Task: estimate the DFT (r2SCAN) result for InIrTiBa (F-43m).
Answer: volume 21 Å³ per atom

Q: What does DFT (r2SCAN) give for Y<sub>2</sub>BaO<sub>4</sub> (Fd-3m)?
A: The volume is 18 Å³ per atom.

Q: What does DFT-PBEsol give for AlV<sub>3</sub>Nb<sub>2</sub> (R-3m) (-2.4% (11-20) biaxial strain)?
A: The volume is 15 Å³ per atom.

Task: estimate the MS-PBEl result for Ta2NbSn2 (P4/mbm).
Answer: volume 19 Å³ per atom

Q: What does DFT (r2SCAN) give for B6P2AsSb3 (P3m1)?
A: The volume is 15 Å³ per atom.

Task: estimate the DFT (r2SCAN) result for InSi<sub>5</sub> (P4/mmm).
Answer: volume 17 Å³ per atom

Task: estimate the DFT-PBEsol result for CuMg<sub>5</sub> (P-62m).
Answer: volume 20 Å³ per atom

Task: estimate the rev-vdW-DF2 result for Ga<sub>3</sub>Sc<sub>2</sub>La (P4/mmm).
Answer: volume 21 Å³ per atom

Task: estimate the rVV10 result for CrCo<sub>2</sub>S<sub>4</sub> (P-42m).
Answer: volume 19 Å³ per atom

Task: estimate the vdW-DF3-opt1 result for ZrKAsO<sub>5</sub> (C2/c).
Answer: volume 14 Å³ per atom

Q: What does hybrid DFT (HSE06) give for Ti2Pd (P4/nmm)?
A: The volume is 16 Å³ per atom.
In the lab, Ti2Pd (I4/mmm) shows a volume of 16.00 Å³/atom (diffraction).

Task: estimate the DFT-PBEsol result for BaPbSO6 (P312).
Answer: volume 15 Å³ per atom